DFT results

r²SCAN gives Hg substituting for Al (8-fold site) in BaGa4Al3 [P4/mmm] (1 in 12) a length of lattice vector a of 4.721 Å, a unit cell dimension c of 7.812 Å, an average distance from the dopant site to its 8 nearest neighbors of 2.766 Å and a per-atom volume change ΔV/V_0 of 0.915 %.
HSE06 gives the (100) surface of orthorhombic BaLaSi2 (barium lanthanum silicide) [Cmcm, #63] (6.8 Å thick layer) a work function φ of 3.11 eV.
LDA (VWN) predicts that beta1-Ni3Si has a density of states within about 0.4 eV of the Fermi energy of 0.633 states/eV per atom.
LDA gives antimony incorporated on the bismuth sublattice (Sb_Bi) in monoclinic YSc2CBi [P2/m, #10] (on 1 of 6 sublattice sites) a density of states within about 0.4 eV of the Fermi energy of 0.771 states/eV per atom.
optB86b-vdW predicts that the (100) surface of tetragonal CaMnFeSi2 (calcium manganese iron silicide) [I-4m2, #119] (7.7 Å thick layer) has a density of states within about 0.2 eV of the Fermi energy of 0.719 states/eV per atom and a largest single-site spin moment (m_max) of 2.918 Bohr magnetons.
PBEsol gives rhodium incorporated on the cobalt sublattice (Rh_Co) (site 1 of 2) in tetragonal Sc4FeCo3 intermetallic [I4/mmm, #139] (on 1 of 12 sublattice sites) a ΔE_sub of -1.19 eV.
PBEsol gives tetragonal Pu4O4I3Cl [I4mm, #107] a ΔE_f of -2.60 eV per atom.
rev-vdW-DF2 predicts that a sheet of HfMo2O8 [P-3m1] (1 layer) (remark: doubtful) has a hole effective mass (harmonic mean over directions) of 5.690 m0.
PBEsol+SOC predicts that carbon incorporated on the oxygen sublattice (C_O) in hexagonal ZnTiO3 (on 1 of 24 sublattice sites) has a net spin magnetisation per cell of 1.999 Bohr magnetons, a largest single-site spin moment (m_max) of 0.672 Bohr magnetons and a maximum magnitude of the site-projected orbital moment of 0.002 Bohr magnetons.
PBEsol gives monoclinic Ni4Au3In2 intermetallic [C2/m, #12] an incompressibility of 168 GPa.
BEEF-vdW gives a neutral nitrogen vacancy defect (Vac_N) (next to 2 Ge and 2 Sn) in orthorhombic Sn2Ge3SiN8 [Imm2, #44] (pure-element reservoirs, 28-atom supercell) (remark: doubtful: it includes the strain energy of another functional's geometry) a formation energy of 1.15 eV.
PBEsol gives a (110) thin film of Rh8Pt intermetallic (t_film ≈ 11 Å, surface ∥ parent {100}_cubic, outermost Rh → Co) a magnetic moment per atom of 0.77 μ_B/atom.
r²SCAN predicts that an ultrathin sheet of orthorhombic P2S3 [Pmn21, #31] (number of layers: 2) has a VBM depth below vacuum of 6.31 eV.
HSE06 predicts that lead incorporated on the lithium sublattice (Pb_Li) in tetragonal LiCa2NTe [P4/mmm, #123] (on 1 of 6 sublattice sites) has a calculated energy gap between occupied and unoccupied states of 0.000 eV.
BLYP gives a (110) thin film of Mg2Sc2MnS6 (magnesium scandium manganese sulfide) (thickness: approx. 10 Å, indexing: ordered cell, substitution: Te for outermost S) a VBM depth below vacuum of 4.70 eV.
LDA gives the (101) surface of Cu2ZnBr4 [I-42m] (14.9 Å film) a VBM depth below vacuum of 5.55 eV.
r²SCAN+rVV10 gives iron incorporated on the cobalt sublattice (Fe_Co) in orthorhombic CoGa2 intermetallic [Fddd, #70] (on 1 of 12 sublattice sites) (remark: doubtful: it includes the strain energy of another functional's geometry) a ΔE_sub of -0.03 eV.
WC gives a neutral Ti vacancy in TiAl2 [I41/amd] (24-atom cell) a density of states within about 0.4 eV of the Fermi energy of 0.468 states/eV per atom.
HSE06 gives a neutral Y-on-In antisite in YNi4In [F-43m] (24-atom cell, from the pure elements) (remark: doubtful: it includes the strain energy of another functional's geometry) a formation energy of 0.01 eV.
WC gives a (001) thin film of La3Y2Au3 intermetallic (thickness: approx. 11 Å, indexing: ordered cell, substitution: Sc for outermost Y) a density of states within about 0.2 eV of the Fermi energy of 1.668 states/eV per atom.
HSE06 predicts that trigonal Mg3Cd3S4Te2 [P3m1, #156] has a calculated largest energy gap near the Fermi level of 0.874 eV and a calculated energy gap between occupied and unoccupied states of 0.874 eV.
LDA predicts that a neutral aluminum vacancy defect (Vac_Al) (next to 8 Ru) in tetragonal Ru4Al3B2 (ruthenium aluminum boride) [P4/mmm, #123] (simulation box of 36 atoms) has a density of states within about 0.4 eV of the Fermi energy of 0.438 states/eV per atom.
r²SCAN predicts that a neutral boron interstitial defect (B_i) in monoclinic Y6BiSe5 (yttrium bismuth selenide) [C2/m, #12] (pure-element reservoirs, 36-atom supercell) has a formation energy of 2.67 eV.
r²SCAN+D3(BJ)-ATM+SOC predicts that a neutral C vacancy (next to 3 Mo and 3 Ta) in Ta2WMoC4 [P3m1] (32-atom cell, from the pure elements) (remark: doubtful: it includes the strain energy of another functional's geometry) has a formation energy of 1.55 eV.
EAM (force field) gives hexagonal W6Co3NiAl6 intermetallic [P-6, #174] an average volume per atom of 16.0 Å3/atom.
r²SCAN+D3(BJ) gives the (001) surface of GeSiO4 [P-421m] (5.6 Å film) (remark: doubtful: it includes the strain energy of another functional's geometry) a γ_surf of 1.41 J/m2.
optPBE-vdW predicts that arsenic incorporated on the sulfur sublattice (As_S) in tetragonal Ag2CuSbS4 [I-42m, #121] (on 1 of 16 sublattice sites) has a density of states within about 0.4 eV of the Fermi energy of 0.264 states/eV per atom.
r²SCAN predicts that the (001) surface of ScWN3 [P21/m] (7.5 Å film) has a VBM depth below vacuum of 5.58 eV.
PBEsol+SOC gives iron incorporated on the germanium sublattice (Fe_Ge) in CaIrO3-type MgGeO3 (doped with 25% iron) a calculated largest energy gap near the Fermi level of 0.420 eV and a calculated energy gap between occupied and unoccupied states of 0.211 eV. Measurements on undoped MgGeO3 (Pbca) find an optical gap of 5.68 eV (polycrystal, 295 K, diffuse reflectance).
HSE06 predicts that gallium incorporated on the germanium sublattice (Ga_Ge) in tetragonal BeGeSb2 [I-42d, #122] (on 1 of 10 sublattice sites) has a calculated largest energy gap near the Fermi level of 0.456 eV and a calculated energy gap between occupied and unoccupied states of 0.000 eV.
PBEsol gives arsenic incorporated on the magnesium sublattice (As_Mg) in pyrite-type MgO2 (on 1 of 16 sublattice sites) (remark: doubtful: the cell's symmetry or starting geometry may have kept it from a lower structure) a largest single-site spin moment (m_max) of 0.060 Bohr magnetons.
HISS+SOC gives the (100) surface of tetragonal BaAl2S4 (barium aluminum sulfide) [P4/nbm, #125] (7.7 Å thick layer) a calculated electronic band gap of 4.97 eV. Measurements on bulk BaAl2S4 (cubic, Pa-3) find a band gap of 4.1 eV.